Simulation summary

* TaNiB2 (Pnma): GGA-PBEsol cell volume per atom 9.4 Å³/atom [lab value: volume 9.58 Å³/atom (diffraction)]
* In5GaAl2P8 (Amm2): GGA-PBE cell volume per atom 24.2 Å³/atom
* Sn5Si3 (P-43m, cubic): GGA-PBE cell volume per atom 29.9 Å³/atom
* CrB-type NiB: GGA-PBE cell volume per atom 8.1 Å³/atom [lab value: volume 8.02 Å³/atom (diffraction)]
* PtCu6 (C2/m): GGA-PBE cell volume per atom 12.6 Å³/atom
* In4As3P (P-43m): GGA-PBE cell volume per atom 28.8 Å³/atom
* Ga2PN (P3m1, trigonal): GGA-PBE cell volume per atom 16.1 Å³/atom
* Ta3Nb3PN5 (C2, monoclinic): GGA-PBEsol cell volume per atom 11.5 Å³/atom
* TiBr2Cl2 (C2): DFT-LDA cell volume per atom 24.7 Å³/atom
* LiAgS (F-43m): DFT-LDA cell volume per atom 16.5 Å³/atom
* MgZn3O4 (Cm, monoclinic): GGA-PBEsol cell volume per atom 11.9 Å³/atom
* zinc-blende InBi: GGA-PBEsol cell volume per atom 37.6 Å³/atom [lab value: InBi (P4/nmm): volume 29.88 Å³/atom (diffraction)]
* Al5InAs5P (Cm): GGA-PBEsol cell volume per atom 23.3 Å³/atom
* CaCu5 (P6/mmm, hexagonal): PET-OMAD-S (machine-learned potential) cell volume per atom 14.5 Å³/atom
* AlGa3O6 (Cm, monoclinic): MACE-MPA-0+D3(BJ) (machine-learned potential) cell volume per atom 10.3 Å³/atom
* CaPd2As2 (I4/mmm, tetragonal): PET-OMAD-S (machine-learned potential) cell volume per atom 18.6 Å³/atom